Calculated properties

Q: What does PET-OMAD-S (machine-learned potential) give for In2Ga3Sb2As3 (Imm2, orthorhombic)?
A: The modulus of rigidity (Hill average) is 25.11 GPa, the Young's modulus (Voigt–Reuss–Hill average) is 64.93 GPa, the Poisson's ratio (Voigt–Reuss–Hill average) is 0.293, the empirically predicted hardness HV is 3.792 GPa, the aggregate compressional wave velocity VP is 3.932 km s⁻¹ and the shear sound speed (polycrystalline) is 2.128 km s⁻¹.

Task: estimate the MACE-MPA-0 (machine-learned potential) result for WTiSeTe3 (P3m1, trigonal) (remark: doubtful: it includes the strain energy of another functional's geometry).
Answer: ΔEf -0.48 eV/atom

Q: What does DFT (LDA) give for InSe (I4/mcm)?
A: The V/N is 25.3 Å^3/atom.

Task: estimate the MACE-MPA-0 (machine-learned potential) result for RhCu (Pmma, orthorhombic) (-1.2% uniaxial strain along [010]).
Answer: strain energy Es 0.994 meV/atom and σ (uniaxial, tension positive) -2.071 GPa

Q: What does DFT (LDA) give for a sheet of Pb2SeTe?
A: The conduction band minimum below the vacuum level is 3.89 eV.

Task: estimate the DFT-PBEsol result for zirconium titanate (ZrTiO4) (Cmmm, orthorhombic) (+1.5% uniaxial strain along [001]).
Answer: strain energy Es 2.650 meV/atom and σ (uniaxial, tension positive) 5.029 GPa

In experiments on Ba2ZrTiO6 (alloy, Pm-3m), the band gap is 3.3 eV (diffuse reflectance).
Q: What does PBE0 give for Ba2ZrTiO6 (Amm2)?
A: The calculated bandgap is 4.96 eV.

Q: What does DFT-r2SCAN give for Ge2SeTe (Cm, monoclinic) (+1.5% uniaxial strain along [010], other dimensions held)?
A: The strain energy Es is 1.556 meV/atom and the σ (uniaxial, tension positive) is 1.365 GPa.

Task: estimate the DFT-PBEsol result for L12 Ni3Fe (Pm-3m).
Answer: bulk modulus 226 GPa

Q: What does DFT-PBE give for pyrochlore lanthanum dititanate (remark: doubtful)?
A: The directionally averaged hole effective mass (harmonic mean) is 0.658 mₑ.

Measurements on unstrained SnSe2 (P-3m1) find a volume of 25.73 Å³/atom (diffraction).
Q: What does revPBE+D3(BJ) give for 1T-tin(IV) selenide (+2.25% uniaxial strain along [11-20])?
A: The V/N is 25.0 Å^3/atom.

Q: What does DFT-r2SCAN give for SnMgO2 (P21/m, monoclinic)?
A: The V/N is 16.1 Å^3/atom.

Measurements on CdGa2S4 (I-4) find a density of 4.03 g/cm³ (defect chalcopyrite) and a = 5.577, c = 10.08 Å (thiogallate).
Q: What does DFT-PBE give for cadmium thiogallate (CdGa2S4)?
A: The mass density is 3.831 g/cc, the nearest-neighbor distance averaged over all atoms is 2.346 Å, the lattice parameter a is 5.640 Å, the unit-cell edge length c is 10.36 Å and the S-site bond length averaged over the 3 nearest neighbours is 2.396 Å.

Task: estimate the DFT-PBE result for Cu3Pd5 (I4/mmm, tetragonal) (on the lattice of Cu3Ni5).
Answer: nearest-neighbor distance averaged over all atoms 2.506 Å and Pd-site bond length averaged over the 12 nearest neighbours 2.514 Å

Task: estimate the DFT-PBEsol result for strontium titanium oxide (SrTiO3) (Pm-3m, cubic) (on the lattice of SrHfO3) (remark: doubtful).
Answer: directionally averaged hole effective mass (harmonic mean) 1.254 mₑ

Task: estimate the DFT-PBE result for InGaN2 (P3m1, trigonal) (+1% biaxial strain in the (0001) plane).
Answer: strain energy Es 2.254 meV/atom and average in-plane normal stress (+ tensile, − compressive) 2.695 GPa

Q: What does optB88-vdW give for Cs3Sr (Pm-3m, cubic) (on the lattice of Rb3Sr)?
A: The second-order elastic constant C44 is 3.85 GPa and the Poisson's ratio (Voigt–Reuss–Hill average) is 0.268.

Q: What does DFT (LDA) give for TiVSiGe (Pm, monoclinic) (-0.8% biaxial strain in the (010) plane)?
A: The electronic DOS in a window of about ±0.2 eV centered on the Fermi energy is 0.703 states/eV per atom and the average electron speed at the Fermi level is 3.233 10⁵ m/s.

Q: What does AM05 give for Ga5PAs4 (I-4m2, tetragonal)?
A: The directionally averaged hole effective mass (harmonic mean) is 0.113 mₑ.

Task: estimate the DFT-PBE result for SrCaRu2O6 (P4/mmm) (remark: doubtful).
Answer: total magnetic moment per atom 0.35 μB per atom

Q: What does DFT-PBEsol give for La2IrSn4 (Amm2, orthorhombic) (+3% biaxial strain in the (010) plane)?
A: The V/N is 26.9 Å^3/atom.

Q: What does DFT (LDA) give for 1T-HfS2 (P-3m1) (+2% uniaxial strain along [11-20])?
A: The strain energy Es is 3.208 meV/atom and the σ (uniaxial, tension positive) is 2.767 GPa.

Task: estimate the DFT-r2SCAN result for an isolated sheet of AlIn4GaTe3Se3.
Answer: directionally averaged hole effective mass (harmonic mean) 2.730 mₑ

Task: estimate the DFT-PBEsol result for NiAg9Al2 (P-3m1) (at 2.5 GPa).
Answer: electronic DOS in a window of about ±0.4 eV centered on the Fermi energy 0.399 states/eV per atom

Task: estimate the DFT-PBE result for Ti2CSi (R-3m, rhombohedral).
Answer: electronic DOS in a window of about ±0.2 eV centered on the Fermi energy 0.463 states/eV per atom and average electron speed at the Fermi level 4.105 10⁵ m/s

Q: What does TASK give for CdZnSSe (P3m1) (+1.5% biaxial strain in the (0001) plane)?
A: The directionally averaged hole effective mass (harmonic mean) is 0.489 mₑ.

Task: estimate the MACE-MPA-0 (machine-learned potential) result for ZrTiGe2Si2 (P2, monoclinic) (+0.5% biaxial strain in the (001) plane).
Answer: V/N 16.3 Å^3/atom

Experimentally, GaAs (F-43m) at ambient pressure has a volume of 22.59 Å³/atom (diffraction).
Q: What does WC give for wurtzite gallium(III) arsenide (at 2 GPa)?
A: The V/N is 22.4 Å^3/atom.

When unstrained Cs6OCl4 (R-3c) is measured, the volume is 38.18 Å³/atom (diffraction).
Q: What does DFT-PBE give for Cs6OCl4 (R-3c, rhombohedral) (-1% biaxial strain in the (0001) plane)?
A: The V/N is 40.4 Å^3/atom.

Q: What does AM05 give for a sheet of Sn2SSe (remark: doubtful)?
A: The conduction band minimum below the vacuum level is 3.25 eV.

Task: estimate the MACE-MPA-0 (machine-learned potential) result for MgTaReZn (F-43m).
Answer: aggregate compressional wave velocity VP 4.347 km s⁻¹, shear sound speed (polycrystalline) 2.004 km s⁻¹ and θD from elastic constants 267.8 K

Q: What does AM05 give for CdMnSe2 (Pm, monoclinic) (+3% biaxial strain in the (100) plane)?
A: The electron effective mass is 0.13 mₑ.